Simulation summary

1. V₃C₂ (Cmcm), Pᵢ: r2SCAN net cell magnetic moment change ΔM for one added P atom 0.00 Bohr magnetons
2. ZrNbC₂ (R3̄m): PBEsol surface energy weighted by Wulff facet area fractions 1.701 J/m^2, percentage area of the main crystallographic form in the equilibrium habit 100 %, Wulff shape flatness 1, elongation ratio of the Wulff shape 1, equilibrium crystal shape (ECS) sphericity Ψ 0.81, formation energy of a 5 nm nanoparticle -0.611 eV per atom
3. Cu₈In₄Al₄Te₁₅S (P1): HSEsol mass per unit volume 5.71 g/cm³, energy relative to competing phases 20 meV/atom
4. Fe3GaSn2 (P6/mmm): r2SCAN mass per unit volume 7.66 g/cm³, energy relative to competing phases 86 meV/atom, cohesive energy 3.89 eV per atom, density of states at the Fermi energy 0.31 per eV per atom
5. ZrTa₂B₄ (Immm): r2SCAN mass per unit volume 10.91 g/cm³, energy relative to competing phases 28 meV/atom, cohesive energy 7.52 eV per atom, density of states at the Fermi energy 0.14 per eV per atom
6. Ti₄As₂O₁₁ (C2/c): r2SCAN shear modulus of elasticity 55 GPa, Young's modulus (Y) 140 GPa
7. CaZrGe₂O₇ (C2/c): r2SCAN shear modulus of elasticity 54 GPa, Young's modulus (Y) 141 GPa
8. Ca₃In₂O₆ (Pmc2₁): r²SCAN (on a learned potential's structures, which DFT didn't relax again where its forces were small, with any size correction from that potential's own relaxations) copper interstitial migration energy along the most favorable pathway 1.396 eV
9. FeAlO3 (R-3), (01-15) surface: r2SCAN specific surface energy 1.65 J/m^2
10. Gd₂NCl₂ (P3̄m1): r²SCAN+rVV10 bulk modulus B_0 43 GPa
11. vysotskite (PdS) (P4₂/m): r2SCAN atomic volume 17.4 A^3/atom; vs experiment: volume 17.07 Å³/atom (diffraction)
12. BaCu4S4 (I4/m), (110) surface: r2SCAN E_vac − E_F 3.27 eV